DFT results

compound	symmetry	system	experimental value	theory	remark	computed Eg [eV]
Hf2Si	Pnma, orthorhombic	-	-	HSE12	-	0.00
MgHfNi4	F-43m, cubic	-	-	revTPSS	-	0.00
BaAgTeF	P4/nmm, tetragonal	-	-	HSE06 hybrid DFT	-	2.62
In2SnP	P63/mmc, hexagonal	-	-	HSE06 hybrid DFT	-	0.00
AuAlSnSe4	C2	C2 order	-	DFT-LDA	doubtful: the gap is so narrow that the bands may be crossed or inverted	0.09
U2RhIn8	P4/mmm, tetragonal	-	band gap = 0 eV (a metal, no gap)	r2SCAN meta-GGA	not the ground state	0.00
Ti3Pd5	P4/mmm, tetragonal	under an applied pressure of 5 GPa	-	HSE06 hybrid DFT	-	0.00
RbCdBiBr6	P312, trigonal	using the CsCdBiBr6 cell parameters	-	DFT (PBEsol)	-	3.46
EuPd5	P6/mmm, hexagonal	using the EuNi5 cell parameters	-	v2-sregTM	-	0.00
InBi	P4/mmm, tetragonal	under an applied pressure of 4 GPa	-	r2SCAN meta-GGA	-	0.00
NpB2	P6/mmm, hexagonal	-	-	r2SCAN meta-GGA	-	0.00
CaTiPb2O6	P4mm	-	-	HSEsol	-	1.62
IrTl2AsO8	Cmmm	-	-	LAK	-	0.00
YSiGe	P-6m2	P-6m2 order with 33% unlike pairs	-	HSE06 hybrid DFT	-	0.00
Ti2ZnGa	P4/mmm, tetragonal	biaxially strained by +3.6% in the (001) plane	-	HSE06 hybrid DFT	-	0.00
WSnS2Se2	R3m	at 4.5 GPa	-	HSE06+D3(BJ)	doubtful	0.25
monoclinic InSe	-	-	InSe (phase not stated): band gap = 1.3 eV (300 K)	GW (G0W0 from HSE06)	-	1.86
Ge2SnS3	Pmmn, orthorhombic	-	-	HSE06 hybrid DFT	-	1.20
C4H12I6O4Ta2	P-1	on the lattice of C4H12Br6O4Ta2	-	DFT-LDA	-	1.45
Ca2Sn2SeS3	I4/mmm	-	-	HSEsol	-	0.00
Pb2Zr3O8	C2/m, monoclinic	biaxially strained by +1.5% in the (010) plane	-	GLLB-SC	-	5.71
C7Si	P-4m2, tetragonal	-	-	TM	-	1.25
C18H18Cl2N2O2	P-1, triclinic	biaxially strained by -3% in the (010) plane	-	SOGGA11	-	3.13
CoPtCu6	P-6m2, hexagonal	-	-	PBEsol+DMFT	-	0.00
Sc2TiO	P63/mmc, hexagonal	biaxially strained by +1% in the (0001) plane	-	PBEsol+DMFT	-	0.00
CrCoPt6	P4mm, tetragonal	biaxially strained by +1% in the (001) plane	-	HSEsol	-	0.00
Na2MnTeO6	R3, rhombohedral	FM	-	HSE06 hybrid DFT	-	3.94
HfZrVTe6	R3, rhombohedral	-	-	SCAN+rVV10	-	0.00
Mn2AgSnS4	I-42m, tetragonal	-	-	DFT (PBEsol)	-	0.00
1T-NbSe2	-	-1.2% uniaxial deformation along [1-100]	unstrained NbSe2 (P63/mmc): band gap = 0 eV (a metal, no gap)	HSE06+D3(BJ)	-	0.00
Sr2TeCl2	R-3m, rhombohedral	-	-	DD-PBE0	-	4.43
Pb2Hg2STe3	P3m1, trigonal	using the Cd2Hg2STe3 cell parameters	-	HSE06 hybrid DFT	-	0.29